r²SCAN+rVV10 predicts that beta-quartz silicon(IV) oxide has an E<sub>form</sub> of -3.04 eV/atom. Experimentally, SiO2 (P3121) has a formation enthalpy of -910.9 kJ/mol (298 K, Kubaschewski thermochemical tables).

LAK gives B2 CuTi an E<sub>form</sub> of 0.03 eV/atom. As measured, CuTi (P4/nmm) has a formation enthalpy of -22.25 kJ/mol, or -0.1153 eV/atom (calorimetry).

GGA-PBE predicts that ZrSiC2 (Cm) has an E<sub>form</sub> of -0.21 eV/atom.

r²SCAN+rVV10 predicts that ZrHfSi<sub>2</sub>O<sub>8</sub> (I-4) (remark: doubtful: it includes the strain energy of another functional's geometry) has an E<sub>form</sub> of -3.50 eV/atom.

LDA gives Ga<sub>2</sub>ZnS<sub>2</sub>Se<sub>2</sub> (Cmm2) an E<sub>form</sub> of -0.71 eV/atom.

r²SCAN gives InTe (indium(II) telluride) (R3m) (remark: doubtful: it includes the strain energy of another functional's geometry) an E<sub>form</sub> of -0.47 eV/atom. In the lab, InTe (I4/mcm) shows a formation enthalpy of -17.2 kcal/mol, or -0.373 eV/atom (298 K).

MACE-MPA-0 (machine-learned potential) gives PtNi3Ge2Si2 (Amm2) an E<sub>form</sub> of -0.32 eV/atom.

LDA gives Al<sub>4</sub>NiCoRu<sub>2</sub> (R-3m) an E<sub>form</sub> of -0.71 eV/atom.